Computed values

* HfRu2Cu (P4/mmm): mBEEF ΔEf -0.3 eV atom⁻¹
* NiTaF6 (Fm-3m): LDA (remark: doubtful) ΔEf -2.7 eV atom⁻¹
* Sr2Au2PAs (P-6m2): PBEsol+D3 ΔEf -1.0 eV atom⁻¹
* cubic TiS2 (Fd-3m): LDA ΔEf -1.6 eV atom⁻¹ [experimental value: TiS2 (hexagonal, P-3m1): formation enthalpy -407.1 kJ/mol (298 K)]
* Ag2MgCl2Br2 (Cmmm): r²SCAN ΔEf -1.2 eV atom⁻¹
* orthorhombic LaTaN2O (Fmmm), initial structure: C2/m: RPA@r²SCAN ΔEf -2.1 eV atom⁻¹
* trigonal Sc2CI2 (P-3m1): rev-vdW-DF2 ΔEf -1.2 eV atom⁻¹
* rhombohedral ordered BiSbSe1.5Te1.5 (R-3m), R-3m ordering, 20% unlike pairs: r²SCAN+D3(BJ) ΔEf -0.3 eV atom⁻¹
* FeCoPtNi (Pmmm): LDA (remark: doubtful: it includes the strain energy of another functional's geometry) ΔEf -0.1 eV atom⁻¹
* tetragonal Ba5LiZn4 (P4/mmm): PET-MAD-S 1.6 (machine-learned potential) ΔEf -0.2 eV atom⁻¹
* orthorhombic Nb2CoAl3 (Cmmm): MACE-MPA-0 (machine-learned potential) ΔEf -0.3 eV atom⁻¹
* BaSrPt2Al3 (Cm): HSE06 (remark: doubtful: it includes the strain energy of another functional's geometry) ΔEf -0.9 eV atom⁻¹
* monoclinic PtCoNi2B4 (Pm): PET-OMat-S (machine-learned potential) ΔEf -0.2 eV atom⁻¹
* rhombohedral Ti5Se6 (R-3m): MACE-MPA-0 (machine-learned potential) (remark: doubtful: it includes the strain energy of another functional's geometry) ΔEf -0.9 eV atom⁻¹
* Ag5Sn4 (I4/mmm): SCAN+rVV10 (remark: doubtful: it includes the strain energy of another functional's geometry) ΔEf 0.1 eV atom⁻¹
* monoclinic Ca3Cd2As4 (C2/m): r²SCAN+SOC (remark: doubtful: it includes the strain energy of another functional's geometry) ΔEf -1.0 eV atom⁻¹
* L12 PdCu3 (Pm-3m): r²SCAN ΔEf -0.1 eV atom⁻¹
* monoclinic ordered Ba0.5Sr0.25Ca0.25Te (P2/m): PBEsol ΔEf -1.7 eV atom⁻¹
* tetragonal Fe7Pt (I4/mmm): HSE06 (remark: doubtful: it includes the strain energy of another functional's geometry) ΔEf -0.1 eV atom⁻¹
* CeAg3As2 (P-3m1): PBEsol ΔEf -0.4 eV atom⁻¹
* rhombohedral LaSiO (R-3m): RPA@r²SCAN (remark: doubtful: it includes the strain energy of another functional's geometry) ΔEf -2.2 eV atom⁻¹
* orthorhombic ordered Hg0.75Zn0.25S0.5Se0.5 (Cmm2): rev-vdW-DF2 (remark: doubtful: it includes the strain energy of another functional's geometry) ΔEf -0.3 eV atom⁻¹
* orthorhombic Lu6Zn4CdSi (Cmmm): r²SCAN ΔEf -0.4 eV atom⁻¹
* rutile-type ZrO2: HSE06 ΔEf -3.6 eV atom⁻¹ [experimental value: ZrO2 (phase not stated): formation enthalpy -1097 kJ/mol, or -3.79 eV/atom (298 K)]
* tetragonal MgGa2Se4 (P-42m): SCAN (remark: doubtful: it includes the strain energy of another functional's geometry) ΔEf -0.9 eV atom⁻¹
* K2PdF3Cl (Amm2): SCAN ΔEf -2.2 eV atom⁻¹
* cubic TaS2 (Pa-3): SevenNet-l3i5 (machine-learned potential) (remark: doubtful: it includes the strain energy of another functional's geometry) ΔEf -0.6 eV atom⁻¹ [experimental value: TaS2 (P63/mmc): formation enthalpy -354 kJ/mol (powder, Kubaschewski's thermochemical tables)]
* tetragonal RbAlHf2O6 (P4/mmm): MACE-MPA-0 (machine-learned potential) ΔEf -3.1 eV atom⁻¹
* MoSnPt3Se10 (P3m1): r²SCAN (remark: doubtful: it includes the strain energy of another functional's geometry) ΔEf -0.4 eV atom⁻¹
* orthorhombic ordered Mg0.6Hg0.4Se0.4Te0.6 (Imm2): optPBE-vdW ΔEf -0.6 eV atom⁻¹
* hexagonal Sc3As2Te (P6_3/mmc): HSE06 (remark: doubtful: it includes the strain energy of another functional's geometry) ΔEf -1.6 eV atom⁻¹
* trigonal Ba3MgRh2O8 (P-3m1): MACE-MPA-0 (machine-learned potential) ΔEf -1.8 eV atom⁻¹